Calculated properties

| compound | space group | method | remark | volume [Å³/atom] | expt. |
|---|---|---|---|---|---|
| Ti$_2$Nb$_2$CN$_3$ | P4/mmm | DFT-PBEsol | - | 10 | - |
| Zr$_2$I$_2$BrCl | P1 | HSE06+D3(BJ) | - | 27 | - |
| LaNbMnGe$_2$ | I-4m2 | PET-OMat-S (machine-learned potential) | - | 20 | - |
| VFe2S4 | Cm | BLYP | doubtful: a missing or small moment may come from starting with too little spin, or none | 15 | - |
| Mg$_4$NiCu | P4/mcc | r2SCAN+rVV10 | - | 17 | - |
| Sc5Sb2As2S | Imm2 | MACE-MPA-0 (machine-learned potential) | - | 22 | - |
| Ti4MoWCr6 | I4/mmm | DFT-PBEsol | - | 13 | - |
| Cs$_2$Rh$_2$NiS$_4$ | Fmmm | DFT-PBEsol | - | 25 | - |
| PbSn4SeTe4 | I4/mmm | MACE-MPA-0 (machine-learned potential) | - | 32 | - |
| AgZnPS$_4$ | I-4 | DFT-HSE06 | - | 23 | AgZnPS4 (Pna21): volume 20.59 Å³/atom (diffraction) |
| Ca$_2$LaNi | P4mm | DFT-PBEsol | - | 29 | - |
| CoPt$_3$ | R-3m | DFT-r2SCAN | - | 14 | CoPt3 (Pm-3m): volume 14.06 Å³/atom (diffraction) |
| CoPt$_2$Al$_4$ | P2/m | PET-OMat-S (machine-learned potential) | - | 15 | - |
| MgTiAu$_4$ | Cmmm | DFT-r2SCAN | - | 17 | - |
| PdP$_2$S$_6$ | C2 | PET-MAD-S 1.6+D3(BJ) (machine-learned potential) | - | 21 | - |
| WSO$_2$ | P4/mmm | DFT-PBEsol | - | 17 | - |